InCdBiBr2Cl4 [C2] by r2SCAN+SOC → volume 33.2 Å³ per atom
B1 SrO by SCAN → volume 17.2 Å³ per atom [experiment: volume = 17.19 Å³/atom (298 K, diffraction)]
BaRhO$_2$ (barium rhodium oxide) [Cmcm] by r2SCAN+D3(BJ) → volume 16.6 Å³ per atom
YInS3 [Cmc21] by r2SCAN+D3(BJ)-ATM+SOC → volume 25.9 Å³ per atom
InAlP$_2$ (indium aluminum phosphide) [P$\bar{4}$m2], biaxially strained by +3% in the (100) plane by DFT-PBEsol → volume 23.7 Å³ per atom
alpha-As2Te3 [C2/m], -3% uniaxial strain along [001] by r2SCAN+D3(BJ) → volume 28.6 Å³ per atom [experiment: unstrained As2Te3 (C2/m): volume = 28.35 Å³/atom (300 K, diffraction)]
Zn$_4$MgSe$_2$Te$_3$ [R3m] by PET-OMat-S (machine-learned potential) → volume 28.1 Å³ per atom
ZnAt$_2$ [I$\bar{4}$2d] by DFT (r2SCAN) → volume 41.8 Å³ per atom
Ag2SiS3 [Cc] by DFT-PBEsol → volume 20.4 Å³ per atom
Sr2InRh3O8 [R3m] by mBEEF → volume 14.3 Å³ per atom
NbTi2InB [P4/mmm] by HISS → volume 16.0 Å³ per atom
intermetallic ZrZnGa$_2$ [P4/mmm], external pressure of 1.5 GPa by DFT-PBEsol → volume 16.0 Å³ per atom